Q: What does vdW-DF-cx give for C24H16F4I2N2 (P-1) (+2.4% uniaxial strain along [010])?
A: The calculated minimum direct band gap is 3.076 eV.

Task: estimate the HSE06@PBE result for NaBiS2 (I41/amd).
Answer: calculated band gap 1.20 eV
In the lab, NaBiS2 (alloy, Fm-3m) shows a band gap of 1.4 eV (nanostructure, optical absorption).